Computed values

Crystal, Symmetry, System, Method, Theoretical band gap [eV], experimental value
cubic strontium selenide, Fm-3m, sheared by +3.6% between the [001] and [110] axes, PBE+D3(BJ), 1.99, "unstrained SrSe (NaCl type, Fm-3m): optical gap = 3.73 eV (300 K, absorption edge)"
anatase titanium dioxide, I41/amd, in the NbO2 lattice, DFT-r2SCAN, 2.06, "unstrained TiO2 (anatase, I41/amd): band gap = 3.2 eV"